| Crystal | Functional | Calculated minimum direct band gap [eV] | measured |
|---|---|---|---|
| Th3P4-type Hf3N4 | DFT-r2SCAN | 1.36 | band gap 2.05 eV (soft X-ray absorption and emission spectroscopy) |